Simulation summary

1. nickel trialuminide (NiAl3) [Cmmm], cadmium on the aluminum site (Cd(Al)) (next to 10 Al and 2 Ni), 1 in 24: DFT (LDA) (remark: doubtful: it includes the strain energy of another functional's geometry) substitution energy 0.9 eV
2. yttrium aluminum scandium nitride YAl2Sc4N7 [C2/m]: PET-OMAD-S (machine-learned potential) shear modulus (Hill average) 139.8 GPa, Young's modulus (Hill average) 339.5 GPa, highest zone-centre vibration of the computed cell 700.6 cm⁻¹, energy of mixing from Y3Sc4N7 and Al3Sc4N7 in the C2/m structure 70.34 meV/atom
3. theophrastite (H2NiO2), 2D slab, 2 layers: r2SCAN+rVV10 ionization energy 2.8 eV
4. InSbTe3, lead on the antimony site (Pb(Sb)) in a sheet, 25% Pb: DFT-PBE (remark: doubtful) density of states within about 0.4 eV of the Fermi level 0.253 states/eV per atom
5. double perovskite Ba2CuWO6: SevenNet-0 (machine-learned potential) (remark: doubtful) volume 14 Å³/atom; vs experiment: volume 13.37 Å³/atom (diffraction)
6. TaPt3S2Se6 [Pm], neutral platinum vacancy defect (Vac(Pt)) (next to 2 S and 4 Se), 36-atom cell: optB88-vdW density of states within about 0.4 eV of the Fermi level 0.348 states/eV per atom
7. aluminum lead niobium oxide AlPb2NbO6 [Pmm2]: DFT-PBE lattice constant a 3.956 Å, lattice constant b 7.879 Å, lattice constant c 4.067 Å, density 8.256 g/cm³, mean distance to the nearest neighbour 2.039 Å, mean distance from Al to its 5 nearest neighbours 1.959 Å
8. zinc-blende GaSb [F-43m]: PET-MAD-S 1.6 (machine-learned potential) shear modulus (Hill average) 28.70 GPa, Young's modulus (Hill average) 71.96 GPa, elastic constant C11 74.39 GPa, elastic constant C12 35.85 GPa, elastic constant C44 37.48 GPa, Poisson's ratio (Hill average) 0.254; vs experiment: shear modulus 34.2 GPa (isotropic average of measured elastic constants), Young's modulus 85 GPa (polycrystal, 298 K), C11 88.39 GPa (single crystal, 298 K), C12 40.33 GPa (298 K, ultrasonic wave velocities), C44 43.4 GPa, Poisson's ratio 0.3 (sphalerite)
9. indium gallium selenide InGaSe2 [P-3m1], 2D slab, 1 layer: DFT (LDA) (remark: doubtful) ionization energy 6.2 eV
10. potassium sodium aluminum arsenide K2NaAlAs2 [Ibam], (010) facet, 15.1 Å film: HSE06@PBE calculated band gap 1.3 eV
11. indium arsenide (InAs) [P3m1], neutral arsenic on the indium site (As(In)), 36-atom cell: DFT-HSE06 (remark: doubtful) calculated widest gap near the Fermi level 0.547 eV, calculated gap between filled and empty levels 0.547 eV; vs experiment: undoped InAs (phase not stated): band gap 0.36 eV (typical value)
12. indium gallium aluminum phosphide In2Ga2AlP5 [R3m], (11-20) facet, 6.0 Å film: DFT-PBEsol calculated smallest direct gap 0.639 eV
13. TaHf5CN5 [P3m1], neutral nitrogen vacancy defect (Vac(N)) (site 3 of 5), 36-atom cell: DFT-r2SCAN mean outward shift of the defect site's first shell of neighbours 0.043 Å, largest shift of a host atom 0.071 Å
14. Ga2AlAsSb2(100) slab [Imm2], 8.6 Å film: DFT-PBEsol calculated band gap 0.4 eV
15. stishovite (silica), (001) facet, 4.0 Å film: PBE+D3(BJ) electron affinity 5.0 eV; vs experiment: SiO2 (phase not stated): electron affinity 0.9 eV
16. β-gallium selenide, 2D slab, 4 layers: MS2 calculated smallest direct gap 1.600 eV; vs experiment: bulk GaSe (P63/mmc): smallest direct gap 1.97 eV (powder, diffuse reflectance)